First-principles data

At the PET-MAD-S 1.6 (machine-learned potential) level, SrAu3Sn2 (C2/m) shows a volume per atom of 23.3 Å³ per atom. According to EAM (force field), Cu3Al (P6_3/mmc) has a volume per atom of 11.6 Å³ per atom. According to PET-OMat-S (machine-learned potential), NbPd3 (Pmmn) has a volume per atom of 15.6 Å³ per atom. Experimentally, NbPd3 (I4/mmm) has a volume of 15.01 Å³/atom (diffraction). At the rev-vdW-DF2 level, Sn2S2SeTe (Pm) shows a volume per atom of 26.1 Å³ per atom. According to PET-OMAD-S (machine-learned potential), In8N2As4BiSb (Cm) has a volume per atom of 26.4 Å³ per atom. According to OFR2, NbMo3 (Immm) has a volume per atom of 15.9 Å³ per atom. According to r2SCAN, Ag4SnSb (P4/mmm) has a volume per atom of 20.4 Å³ per atom. At the rVV10 level, ilmenite-type SnTiO3 shows a volume per atom of 15.7 Å³ per atom. According to r2SCAN, TbCuGe (P6_3mc) has a volume per atom of 19.0 Å³ per atom. At the PET-OMat-S (machine-learned potential) level, Mg6PtAg2 (P-3m1) shows a volume per atom of 19.2 Å³ per atom. At the PET-MAD-S 1.6 (machine-learned potential) level, TaVB2 (Pm) shows a volume per atom of 10.2 Å³ per atom. According to r2SCAN+D3(BJ), CaLa2Cu2O6 (I4/mmm) has a volume per atom of 12.6 Å³ per atom.